## Pb7SnTe8 [Fm-3m]
HSE06 results
energy of formation: -0.4 eV/atom

## GaAl2PAs2 [Imm2]
GFN1-xTB (tight binding) results
volume: 22 Å³/atom

## Rb2SiH6 [Fm-3m], -3% (111) biaxial strain
r²SCAN results
volume: 14 Å³/atom

## alpha-Li3Sb, (0001)-plane biaxial strain: +3.6%, cell clamped out of plane
PBEsol results
calculated band gap: 0.6 eV
experimental value: Li3Sb (hexagonal, P63/mmc): band gap 1.0 eV (n-type photocathode)

## C6H6GaIO2 [P-1]
r²SCAN+D3(BJ) results
mean electron mass: 2.82 m_e

## CClSb [I4mm]
MACE-MPA-0+D3(BJ) (machine-learned potential) results
volume: 38 Å³/atom

## Pt2In [I4/mmm], at 15 GPa
sX-LDA results
calculated band gap: 0.0 eV

## Cd4HgS2Te3 [R3m]
PET-OMAD-S (machine-learned potential) results
lowest optical phonon at the zone centre (negative if imaginary): 17.26 cm⁻¹

## Si4CSn3 [Pmm2]
HSE06 results
calculated band gap: 0.0 eV

## AuAgZr6 [Pm-3]
PET-MAD-S 1.6 (machine-learned potential) results
shear modulus (Hill average): 38.33 GPa
Young's modulus (Hill average): 102.1 GPa
elastic constant C11: 171.6 GPa
elastic constant C12: 65.70 GPa
elastic constant C44: 30.82 GPa
Poisson's ratio (Hill average): 0.332

## C9H5N [P-1], +1.5% biaxial strain in the (001) plane
r²SCAN+D3(BJ) results
mean electron mass: 2.03 m_e

## Ni2UP2 [P4/nmm]
r²SCAN results
volume: 14 Å³/atom

## Co2Ru10Mo3Ta [I4/mmm], under 7.5 GPa pressure
r²SCAN results
change in volume: -2.295 %

## InRh2Mn [P4/mmm], (001)-plane biaxial strain: +2%, cell clamped out of plane
r²SCAN results
remark: without LO-TO splitting
top optical phonon: 230 cm-1

## Cd5SeTe4 [I-4], +2.25% [110]/[001] shear strain
LDA results
hole mass (harmonic mean over directions): 0.119 m_e

## Ag3Pt4W [I4/mmm]
PET-OMat-S (machine-learned potential) results
elastic constant C44: 68.34 GPa
Poisson's ratio (Hill average): 0.344
longitudinal speed of sound in a polycrystal: 3.900 km/s
transverse speed of sound in a polycrystal: 1.900 km/s
elastic Debye temperature: 250.5 K

## TiSHCl [R3m], (0001)-plane biaxial strain: +1.6%, cell clamped out of plane
B1WC results
calculated band gap: 2.2 eV

## Si2Te3 [P1]
PBEsol results
calculated band gap: 0.0 eV
experimental value: Si2Te3 (hexagonal, P-31c): band gap 1.89 eV

## CuAg2NTe4 [I-4]
PET-MAD-S 1.6 (machine-learned potential) results
remark: doubtful: it relaxed to a cell whose proportions differ from the given one's by over 8%
volume: 25 Å³/atom

## CH4P2S [P21212], at 0.5 GPa
rVV10 results
volume: 14 Å³/atom

## C5H5NO3 [P-1]
r²SCAN+D3(BJ) results
volume: 9 Å³/atom
experimental value: volume 10.03 Å³/atom (293 K, diffraction)

## SnTeS4 [P2/m]
HSE06+D3(BJ) results
calculated band gap: 1.3 eV

## In4SiS4 [Cc], -1% uniaxial strain parallel to [010]
SevenNet-l3i5 (machine-learned potential) results
volume: 27 Å³/atom

## MoV3C4 [P4/mmm], lattice parameters set to V3CrC4 values
HSEsol results
bulk modulus: 479 GPa